First-principles data

Task: estimate the HSE06 result for Au substituting for Pt (site 1 of 2) in D024 TiPt3 [P63/mmc] (1 in 24).
Answer: ΔE_sub 1.2 eV

Q: What does PBEsol+SOC give for CrB-type MnB (100) (8.7 Å film)?
A: The magnetic moment per atom is 1.1 μB per atom.

Task: estimate the GGA-PBEsol result for V₄Fe₅Ga (110) [P4/mmm] (6.0 Å film).
Answer: magnetic moment per atom 0.0 μB per atom

Q: What does r2SCAN+SOC give for Sc₄Pd₂AuGa (10-10) [R-3m] (5.4 Å film) (remark: doubtful: it includes the strain energy of another functional's geometry)?
A: The surface energy is 1.4 J m⁻².

Q: What does r²SCAN give for a neutral Ga-site vacancy in GaAl₂N₃ [P4/nmm] (48-atom cell)?
A: The average outward displacement of the defect's nearest neighbors is 0.086 angstrom and the max. displacement of host atoms is 0.128 angstrom.

Task: estimate the HSE06 result for Ba₂PN₃ (110) [Cmcm] (5.5 Å film).
Answer: computed smallest direct gap 1.642 eV

Q: What does r²SCAN give for GaAlNP (110) [Pmc2₁] (6.1 Å film)?
A: The electron affinity (EA) is 3.1 eV.

Q: What does GGA-PBEsol give for a neutral Rh interstitial in HfRh3Ge2 [P63/mmc] (36-atom cell)?
A: The density of states within about 0.4 eV of the Fermi energy is 0.401 states/eV per atom.

Q: What does WC give for TiSiSb [P4/nmm]?
A: The density of states within about 0.2 eV of the Fermi energy is 0.461 states/eV per atom.

Task: estimate the SCAN+rVV10 result for KTaN₂ (110) [I-42d] (4.1 Å film) (remark: doubtful: it includes the strain energy of another functional's geometry).
Answer: surface energy 1.9 J m⁻²

Q: What does r²SCAN give for W₇Ni₆ (10-11) [R-3m] (4.1 Å film)?
A: The workfunction is 4.7 eV.

Task: estimate the LDA result for a neutral Hg-site vacancy (site 2 of 3) in ordered Hg₀.₆Zn₀.₄Se [Cm] (30-atom cell, from the pure elements) (remark: doubtful: it includes the strain energy of another functional's geometry).
Answer: energy of formation 2.4 eV

Q: What does PET-OMat-S (machine-learned potential) give for YbPd₂Si (010) [Pnma] (6.9 Å film)?
A: The surface energy is 1.6 J m⁻².

Q: What does r2SCAN+D3(BJ) give for a two-dimensional crystal of NbSe₂Br₂ [C2/m] (2 layers)?
A: The ionization potential (IP) is 5.4 eV.

Q: What does HSE06 give for V₄Cr₅ [I4/mmm]?
A: The computed energy band gap is 0.0 eV.

Q: What does r²SCAN give for Hf₂Co₄Ga₃ (010) [C2/m] (8.6 Å film) (remark: doubtful: it includes the strain energy of another functional's geometry)?
A: The surface energy is 1.8 J m⁻².

Q: What does GAM give for a Sn atom occupying a Se lattice site (site 2 of 3) in Cu₂CdSiSe₄ [Pmn2₁] (1 in 16) (remark: doubtful: it includes the strain energy of another functional's geometry)?
A: The ΔE_sub is 2.2 eV.

Q: What does LAK give for TiAl3 [I4/mmm]?
A: The density of states within about 0.4 eV of the Fermi energy is 0.341 states/eV per atom.

Q: What does GGA-PBEsol give for VAl2 [Fddd] (remark: doubtful: it relaxed to a cell whose proportions differ from the given one's by over 8%)?
A: The density of states within about 0.4 eV of the Fermi energy is 0.682 states/eV per atom.

Q: What does GGA-PBEsol give for BaPdSb₂ [Cmcm]?
A: The average volume per atom is 27 Å3/atom.

Task: estimate the DD-r2SCANH result for a neutral O-site vacancy in scheelite-type YVO₄ [I4₁/a] (24-atom cell).
Answer: computed E_gap (HOMO-LUMO) 2.768 eV, total magnetic moment per cell 2 μ_B and highest spin magnetic moment among all atomic sites 1.326 μ_B

Task: estimate the PET-OMat-S (machine-learned potential) result for a neutral Rh-on-Au antisite (4-fold site) in Ca2RhAu3Ga4 [P-4m2] (30-atom cell, from the pure elements).
Answer: energy of formation -0.6 eV

Q: What does HSE06+D3(BJ) give for a neutral S-on-Se antisite (site 1 of 4) in Hf₂TiS₂Se₄ [P3m1] (36-atom cell)?
A: The computed largest spacing between adjacent energy levels near the Fermi level is 0.573 eV and the computed E_gap (HOMO-LUMO) is 0.573 eV.

Task: estimate the r2SCAN+rVV10 result for CrPt3 [P63/mmc].
Answer: magnetic moment per atom 0.8 μB per atom
As measured, CrPt3 (Pm-3m) has a net moment of 0.63 μB/atom (from the magnetisation, on an annealed alloy).